Mo2S3Se (C2/m); PBE+D3(BJ) (remark: doubtful); mean electron effective mass 0.58 m_e
hexagonal MoN (P6$_3$/mmc), ε$_{biax}$ = +1% in the (0001) plane; GGA-PBEsol; volume 9.9 Å³/atom; vs measured: unstrained MoN (P63mc): volume = 10.01 Å³/atom (diffraction)
rhombohedral AgAl (R-3m), R-3m symmetry prior to optimization; PET-MAD-S 1.6 (machine-learned potential); energy relative to the Cmmm structure -40.54 meV/atom
monoclinic MgCd$_2$ZnTe$_4$ (Cm), uniaxial strain ∥ [001]: -1%; GGA-PBE; mean electron effective mass 0.09 m_e
monoclinic Mn$_2$GeMoO$_7$ (Cm), ε$_{biax}$ = -2% in the (001) plane; GGA-PBEsol; lattice constant a 6.394 Å; lattice constant b 8.552 Å; lattice constant c 5.168 Å; density 4.681 g/cm³; mean distance to the nearest neighbour 1.822 Å; shortest distance from Ge to its first shell of neighbours 1.751 Å
tetragonal InGa$_2$AlAs$_4$ (P-4m2), -3.6% [100] uniaxial strain, lateral dimensions fixed; GGA-PBEsol; lowest optical phonon at the zone centre (negative if imaginary) 46.32 cm⁻¹
Si3CO8 (C2), +0.75% biaxial strain in the (001) plane; MACE-MPA-0 (machine-learned potential); energy relative to the unstrained cell 0.441 meV/atom; mean in-plane stress, positive in tension 0.757 GPa
tetragonal SrAl$_2$SnO$_6$ (I-42m); SCAN; volume 10.3 Å³/atom
trigonal BaCa$_2$F$_6$ (P-3m1), ε$_{biax}$ = -1.6% in the (0001) plane; GGA-PBEsol; strain normal to the (0001) plane 1.482 %
hexagonal Pd$_6$Ge$_2$Si (P-62m), ε$_{biax}$ = +3.6% in the (0001) plane; GGA-PBEsol; density of states within about 0.2 eV of the Fermi level 0.266 states/eV per atom
AlGa3O6 (R3), +2% biaxial strain in the (0001) plane, other dimensions held; HSE06@PBE; computed band gap 4.20 eV; vs measured: Al0.5Ga1.5O3 (alloy, monoclinic beta, C2/m): band gap = 5.15 eV (film, XPS energy loss onset)
tetragonal HfZrSe$_4$ (I-4m2); SevenNet-0+D3(BJ) (machine-learned potential); shear modulus (Hill average) 23.51 GPa; Young's modulus (Hill average) 59.00 GPa; elastic constant C11 141.3 GPa; elastic constant C12 28.33 GPa; elastic constant C13 15.27 GPa; elastic constant C33 36.60 GPa
trigonal NiCu$_7$In$_4$ (P-3m1), at a pressure of 8 GPa; DFT-LDA; density of states within about 0.4 eV of the Fermi level 0.251 states/eV per atom
rhombohedral Pb$_2$SSe (R-3m); r²SCAN (remark: doubtful: it includes the strain energy of another functional's geometry); formation energy -0.67 eV/atom
orthorhombic Li$_4$BaMgSi$_2$ (Pmm2), -3.6% biaxial strain parallel to (100), zero out-of-plane strain; DFT-LDA; energy relative to the unstrained cell 14.14 meV/atom; mean in-plane stress, positive in tension -3.465 GPa
hexagonal WP (P-6m2); GGA-PBEsol; density 12.51 g/cm³; mean distance to the nearest neighbour 2.447 Å; lattice constant a 3.211 Å; lattice constant c 3.193 Å; mean distance from the W site to its 6 nearest neighbours 2.447 Å; vs measured: WP (MnP-type, Pnma): density = 12.3 g/cm³
trigonal GeSiO$_4$ (P-3m1); GGA-PBEsol (remark: doubtful: it includes the strain energy of another functional's geometry); formation energy -2.07 eV/atom
CeIrSi3 (I4mm); GGA-PBE (remark: doubtful); density of states within about 0.2 eV of the Fermi level 1.019 states/eV per atom; spin polarisation near the Fermi level 48.23 %
tetragonal Ti$_2$V$_2$CN (I-4m2); PET-OMat-S (machine-learned potential); lowest optical phonon at the zone centre (negative if imaginary) 150.2 cm⁻¹
VNbO4 (Pmmm), spins ferromagnetic; GGA-PBE; formation energy -2.47 eV/atom
tetragonal ScGaN$_2$ (P4/mmm); DFT-LDA; lowest optical phonon at the zone centre (negative if imaginary) 115.6 cm⁻¹
HfRh3 (Pm-3m), -3.6% biaxial strain in the (001) plane, other dimensions held; r²SCAN+SOC; density of states within about 0.2 eV of the Fermi level 0.758 states/eV per atom; mean Fermi velocity 4.857 10⁵ m/s; energy relative to the unstrained cell 73.32 meV/atom; mean in-plane stress, positive in tension -23.83 GPa
monoclinic CuCo$_2$CrO$_4$ (C2/m), ε$_{biax}$ = +0.5% in the (001) plane; DFT-LDA; density of states within about 0.2 eV of the Fermi level 0.292 states/eV per atom; spin polarisation near the Fermi level 6.87 %; largest spin moment on one atom 3.392 μB
monoclinic Na$_3$ScF$_6$, ε$_{biax}$ = +2% in the (001) plane; PET-OMat-S (machine-learned potential); energy relative to the unstrained cell 2.728 meV/atom; mean in-plane stress, positive in tension 1.540 GPa
B2NAs (P-3m1); rVV10; density of states within about 0.2 eV of the Fermi level 0.100 states/eV per atom
α-Ti (P6$_3$/mmc); DFT-LDA; volume 16.1 Å³/atom; vs measured: volume = 17.66 Å³/atom (diffraction)
triclinic Rb$_4$VO$_4$ (P-1); PBE+U; net magnetic moment 0.11 μB/atom
potarite (PdHg), ε$_{biax}$ = +3% in the (001) plane; PET-OMat-S (machine-learned potential); energy relative to the unstrained cell 6.669 meV/atom; mean in-plane stress, positive in tension 1.665 GPa
orthorhombic Mn$_3$Co$_3$Al$_2$N$_2$ (Pmmm), with the lattice vectors of Mn$_3$Co$_3$Ga$_2$N$_2$; GGA-PBE; density of states within about 0.2 eV of the Fermi level 0.786 states/eV per atom; spin polarisation near the Fermi level -1.45 %; largest spin moment on one atom 0.959 μB
orthorhombic CoAg$_2$Cu (Pmm2); PET-OMat-S (machine-learned potential); volume 14.8 Å³/atom
rhombohedral LaPt$_2$Si (R-3m); GGA-PBE; density of states within about 0.2 eV of the Fermi level 0.452 states/eV per atom; mean Fermi velocity 6.161 10⁵ m/s
Ga3Li (Pm-3m), on the lattice of Ga3Ge; GGA-PBE (remark: doubtful); density of states within about 0.2 eV of the Fermi level 0.454 states/eV per atom; mean Fermi velocity 10.15 10⁵ m/s